When magnesia in R3m is calculated with r2SCAN+D4, the average volume per atom is 11.8 Å^3/atom. In the lab, MgO (Fm-3m) shows a volume of 9.33 Å³/atom (diffraction).

When TiRuAl₂ in F-43m (-1.2% biaxial strain in the (001) plane) is calculated with r2SCAN meta-GGA, the average volume per atom is 14.2 Å^3/atom.

When Ca3SeC3 in P-6m2 (-2.25% uniaxial strain along [0001]) is calculated with HSE06 hybrid DFT, the average volume per atom is 18.7 Å^3/atom.

We ran r2SCAN+SOC on InScAl₆N₈ in P3m1 and found that its average volume per atom is 11.5 Å^3/atom.

When MgZnO₂ in P-6m2 (+2.4% uniaxial strain along [1-100]) is calculated with DFT-LDA, the average volume per atom is 10.8 Å^3/atom.

When Al₆As₅Sb in P3m1 (+3% biaxial strain in the (0001) plane) is calculated with PET-OMat-S+D3(BJ) (machine-learned potential), the average volume per atom is 24.8 Å^3/atom.

We ran rMS-RPBEl on lead(II) metasilicate in Pm-3m (-3% biaxial strain in the (001) plane) and found that its average volume per atom is 10.2 Å^3/atom. In experiments on unstrained PbSiO3 (P2/c), the volume is 14.79 Å³/atom (diffraction).

When LiCaCO₃F in P-6m2 is calculated with HSE06 hybrid DFT, the average volume per atom is 13.1 Å^3/atom.

When Pd₉Mg₂Zn in P-3m1 is calculated with PET-MAD-S 1.6 (machine-learned potential), the average volume per atom is 14.9 Å^3/atom.

When Cu₂SiS₃ in Cmc2₁ (-1% uniaxial strain along [100]) is calculated with r2SCAN+rVV10, the average volume per atom is 17.2 Å^3/atom.

When ZnGePAs in R3m is calculated with r2SCAN meta-GGA, the average volume per atom is 21.4 Å^3/atom.

When NaInGa₂S₄ in I4/m is calculated with r2SCAN+rVV10, the average volume per atom is 23.0 Å^3/atom.